Simulation summary

1. rock-salt ZrN in Fm-3m: WC electronic density of states near the Fermi level (within about 0.2 eV) 0.337 states/eV per atom, mean carrier speed at the Fermi energy 10.12 10⁵ m/s
2. MgO in Fm-3m: WC hole eff. mass (directional harmonic avg.) 0.849 m_e
3. cubic SrVO3 in Pm-3m, spins ferromagnetic: PBE V/N 11.5 Å³ per atom [expt.: SrVO3 (Pm-3m): volume 11.35 Å³/atom (diffraction)]
4. ordered In0.75Ga0.25Sb in R3m: PBEsol V/N 33.1 Å³ per atom